First-principles data

Crystal & Symmetry & System & measured & Method & Remark & Calculated energy band gap [eV] \\
\hline
orthorhombic IrCu3 & Cmmm, orthorhombic & under an applied pressure of 8 GPa & - & r2SCAN & - & 0.00 \\
Ti2AlC MAX phase & P6_3/mmc, hexagonal & - & band gap 0 eV (MAX phase, a metal, no gap) & BLYP & - & 0.00 \\
HfZr3O8 & C2/m & -4.5% uniaxial strain along [010] & - & PBE & - & 3.46 \\
orthorhombic Mn2ZnS3 & Immm, orthorhombic & +3% [001] uniaxial strain & - & LDA & not the ground state & 0.00 \\
tetragonal LaSc2S4I & P4/mmm, tetragonal & -1% [100] uniaxial strain & - & HSE03 & - & 1.33 \\
trigonal CdZn3Te4 & P3m1, trigonal & +1.2% (0001) biaxial strain & - & PBE0@PBE & - & 2.49 \\
trigonal Cd3MgSe3Te & P3m1, trigonal & ε = +1.5% along [11-20], all other strain components zero & - & HSE06@PBE & - & 1.39 \\
HfTi3Si4 & Pm & -3% biaxial strain in the (001) plane & - & LDA & - & 0.00 \\
orthorhombic Al4PAs3 & Amm2, orthorhombic & - & - & LDA & - & 1.16 \\
orthorhombic Sc3Y2N5 & Immm, orthorhombic & - & - & HSE06 & - & 0.92 \\
Sc3AlN4 & C2/m & -2.4% biaxial strain in the (001) plane, other dimensions held & - & HSE06 & - & 1.19 \\
pyrite PtP2 & - & -1.5% (001) biaxial strain & - & HSE06@PBE & - & 1.73 \\
La2Ag4MgCd & P4/mmm & - & - & PBE & - & 0.00 \\
HfZrO4 & P-4m2 & +2% biaxial strain in the (001) plane & - & PBE & - & 3.89 \\
β-Si3N4 & P6_3/m, hexagonal & - & Si3N4 (amorphous): band gap 5.0 eV (298 K) & GLLB-SC & - & 7.28 \\
B1 AlN & - & - & AlN (wurtzite, P63mc): band gap 6.28 eV (300 K) & GW (G0W0 from PBE) & - & 6.10 \\
In3GaS4 & - & two-dimensional crystal & - & PBE & - & 1.71 \\
orthorhombic HfSiO4 & Ima2, orthorhombic & - & HfSiO4 (amorphous): band gap 6.0 eV & LDA & - & 4.49 \\
orthorhombic MnZnO2 & Pmc2_1, orthorhombic & -3% (001) biaxial strain & - & optB88-vdW & - & 0.00 \\
Al3P2As & P3m1 & - & - & GW (G0W0 from LDA) & - & 1.80 \\
trigonal WMoTe4 & P-3m1, trigonal & - & - & LDA & - & 0.71 \\
trigonal Mg4Ta2S9 & P-3c1, trigonal & - & - & PBEsol & - & 0.99 \\
rhombohedral LaScY2O6 & R3, rhombohedral & constrained to the LaScBi2O6 lattice & - & r²SCAN+rVV10 & - & 4.34 \\
zinc blende HgTe & - & under an applied pressure of 3 GPa & HgTe (zincblende, F-43m) at ambient pressure: band gap 0.0 eV (298 K, zero-gap, direct) & PBE+D3 & - & 0.00 \\
δ-TiH2 & - & -1.2% [111] uniaxial strain & unstrained TiH2 (Fm-3m): band gap 0 eV (metallic, no gap) & r2SCAN & - & 0.00 \\
cubic MgTe & F-43m, cubic & - & band gap 3.6 eV & HSE06 & - & 3.10 \\
rhombohedral AsNiO3 & R-3c, rhombohedral & - & - & revPBE & not the ground state & 0.00 \\
rhombohedral Li2TaNbO6 & R3, rhombohedral & ε = +3.6% along [0001], all other strain components zero & - & mBJ & - & 4.29 \\
YScGaN3 & Imm2 & at 10 GPa & - & PBEsol & - & 0.80 \\
Pb3SSe2 & Immm & - & - & PBE0 & - & 1.29 \\
monoclinic HgZnS2 & Cm, monoclinic & +3% [010] uniaxial strain & - & LDA & - & 0.41 \\
orthorhombic NbW2MoSi8 & Cmmm, orthorhombic & +3% (100) biaxial strain & - & PBEsol & - & 0.00 \\